DFT results

Compound  Symmetry  Case  expt.  Theory  Remark  Result
ZrCoGe  Pnma, no. 62  -  -  HSE06  -  calculated E_gap 0.00 eV
Li2Lu2Pd2SiGe  P3m1, no. 156  3 + 3 superlattice  -  PBEsol  -  calculated E_gap 0.52 eV
CoAgPtNiAl4  Pmm2, no. 25  2 + 2 superlattice  -  PBEsol  -  formation energy -0.58 eV per atom
columbite-type SnO2  -  -  SnO2 (rutile, P42/mnm): refractive index = 2 (approximate)  PBEsol  -  onset energy of strong light absorption (abs. coeff. 10/μm) 3.409 eV; imaginary part of the refractive index at 589 nm 0.163; index of refraction at 193 nm 2.244
Sb  I4_1/amd, no. 141  -  -  rSCAN  -  mean density of states in a window of roughly ±0.4 eV centred on EF 0.530 states/eV per atom
TaRuGe  Pnma, no. 62  -  -  HSE06  -  cell volume per atom 15.2 Å³/atom
Zn2SnPbPBi2Sb  P1, no. 1  1 + 1 superlattice  -  PET-OMat-S (machine-learned potential)  -  K0 38 GPa
TaCo2Al  Fm-3m  -  -  PBEsol  -  cell volume per atom 12.8 Å³/atom
tetragonal PbTiO3  P4mm  -  refractive index = 2.668 (ceramic, at 633 nm, 300 K, ellipsometry)  r²SCAN  doubtful: it relaxed to a cell whose proportions differ from the given one's by over 8%  onset energy of strong light absorption (abs. coeff. 10/μm) 3.557 eV; reflectivity at 589 nm 20.47 %; index of refraction at 589 nm 2.652; imaginary part of the refractive index at 589 nm 0.000; index of refraction at 193 nm 2.522; imaginary part of the refractive index at 193 nm 1.623
Rh3Co  Pm-3m  -  -  MACE-MPA-0 (machine-learned potential)  -  formation energy 0.05 eV per atom
RhIn2  Fm-3m  -  -  PBEsol  -  cell volume per atom 20.7 Å³/atom
Z phase (NbCrN)  -  -  -  r²SCAN  -  mean density of states in a window of roughly ±0.4 eV centred on EF 0.363 states/eV per atom
Ni2Al3  I4/mmm, no. 139  -  -  HSE03  -  cell volume per atom 12.5 Å³/atom
Zr4SeS  C2/m  -  -  SevenNet-0 (machine-learned potential)  -  cell volume per atom 21.1 Å³/atom
LaCoGa2Bi  P4/mmm, no. 123  -  -  vdW-DF  -  cell volume per atom 25.0 Å³/atom
TiNi5  Cmmm, no. 65  -  -  r2SCAN+rVV10  -  cell volume per atom 11.0 Å³/atom
Rb2Cd2SbBi  P4mm, no. 99  -  -  OFR2  doubtful: it includes the strain energy of another functional's geometry  formation energy -0.41 eV per atom
SrY2Se4  P2/m, no. 10  -  -  r²SCAN  -  mh* (harmonic average over directions) 0.585 m0
AlSe  I4/mmm, no. 139  -  -  PBEsol  -  cell volume per atom 19.7 Å³/atom
Fe3AlGe2  P4/mmm, no. 123  -  -  HSE06  doubtful: it includes the strain energy of another functional's geometry  formation energy 0.42 eV per atom
TaSeS  P3m1, no. 156  3 + 3 superlattice  -  r2SCAN+D3(BJ)  -  mean density of states in a window of roughly ±0.4 eV centred on EF 0.621 states/eV per atom
cubic BaSnO3  Pm-3m  -  volume = 13.87 Å³/atom (diffraction)  PBEsol  -  cell volume per atom 14.0 Å³/atom
YPt2Ge  P6_3/mmc, no. 194  -  -  r²SCAN  -  mean density of states in a window of roughly ±0.4 eV centred on EF 0.388 states/eV per atom
InBiTeSe  P3m1, no. 156  3 + 3 superlattice  -  HSE06  doubtful: the gap is so narrow that the bands may be crossed or inverted  calculated E_gap 0.14 eV
RbAlAs  C2/m  -  -  PBEsol  -  formation energy -0.43 eV per atom
delafossite AgGaO2  R-3m, no. 166  -  band gap = 2.5 eV (3-layer polytype, powder, diffuse reflectance)  B3PW91  -  calculated E_gap 2.38 eV
ZrRu2SiGe  Pmmn, no. 59  2 + 2 superlattice  -  r²SCAN  -  formation energy -0.67 eV per atom
GeP  -  sheet  -  HISS  -  calculated min. direct gap 3.309 eV
GaVO4  I-4  -  -  r²SCAN  -  formation energy -2.32 eV per atom
Ba2SbSnAs  P2_1/m, no. 11  -  -  SevenNet-0 (machine-learned potential)  -  modulus of rigidity (Hill average) 7.38 GPa; Hill Young's modulus EH 20.04 GPa; max. Γ phonon freq. (computed cell) 170.3 cm⁻¹; isotropic Poisson ratio (VRH) 0.357; longitudinal wave speed cL in a polycrystal 2.612 km s⁻¹; polycrystalline transverse sound velocity 1.231 km s⁻¹
Ti2Sb  P6_3/mmc, no. 194  -  -  r²SCAN  -  mean density of states in a window of roughly ±0.4 eV centred on EF 1.031 states/eV per atom
LaScZr2P4  P2_1/m, no. 11  2 + 2 superlattice  -  HSE06  -  calculated E_gap 0.00 eV